Computed values

CeCoSi (#129) | WC | density of states within about 0.2 eV of the Fermi level 2.756 states/eV per atom | largest spin moment on one atom 0.000 μB
Fe4CoGa5 (#123) | GGA-PBEsol | energy of formation -0.2 eV per atom
ScAl3S4F4 (#156) | GAM (remark: doubtful: it includes the strain energy of another functional's geometry) | energy of formation -1.8 eV per atom
Hf4TeSe3 (#5), -1.6% biaxial strain in the (010) plane | r²SCAN | lattice constant a 5.021 Å | lattice constant b 12.69 Å | lattice constant c 5.020 Å | density 11.20 g/cm³ | mean distance to the nearest neighbour 2.704 Å | shortest distance from Se to its first shell of neighbours 2.678 Å
Hf3GeN (#63), +1.6% biaxial strain in the (100) plane | PET-MAD-S 1.6 (machine-learned potential) | volume 16 Å³ per atom
ZrTi4N5 (#139) | r²SCAN | density of states within about 0.2 eV of the Fermi level 0.415 states/eV per atom | shear modulus (Hill average) 184.1 GPa | Young's modulus (Hill average) 453.0 GPa | elastic constant C11 518.3 GPa | elastic constant C12 200.2 GPa | elastic constant C13 131.3 GPa
In2Al5P3As4 (R3m) | PET-OMat-S (machine-learned potential) | lowest optical phonon at the zone centre (negative if imaginary) 33.55 cm⁻¹
AgInSn (F-43m) | LDA | calculated band gap 0.0 eV
RbAgSiCl6 (#149), at 2 GPa | GGA-PBEsol | median energy of the optical transitions 9.112 eV
CH6N4O4 (#14), at 8 GPa | HSE06+D3 | lattice constant a 3.306 Å | lattice constant b 12.98 Å | lattice constant c 10.24 Å | density 2.151 g/cm³ | mean distance to the nearest neighbour 1.120 Å | shortest distance from O to its first shell of neighbours 1.244 Å [expt.: CH6N4O4 (P21/c): a = 3.701, b = 13.875 Å (single crystal, 296 K, single-crystal X-ray diffraction, on the paper's own axes)]
Mg5VO6 (#12) | PET-OMat-S (machine-learned potential) (remark: without LO-TO splitting) | top optical phonon 549 cm⁻¹
PbTaNO2 (P4/mmm) | GGA-PBEsol | hole mass (harmonic mean over directions) 0.302 m_e | shear modulus (Hill average) 113.2 GPa | Young's modulus (Hill average) 288.9 GPa | elastic constant C11 421.7 GPa | elastic constant C12 114.1 GPa
Nb2Ru3Mo4 (#164) | HISS | volume 15 Å³ per atom
BaSbAs (#11) | LDA (remark: doubtful: it includes the strain energy of another functional's geometry) | energy of formation -0.8 eV per atom
Fe2Mn3Pt2Ni (Pmm2) | LDA (remark: doubtful) | density of states within about 0.2 eV of the Fermi level 1.203 states/eV per atom
HfCuSn (#189) | PET-OMat-S (machine-learned potential) | volume 19 Å³ per atom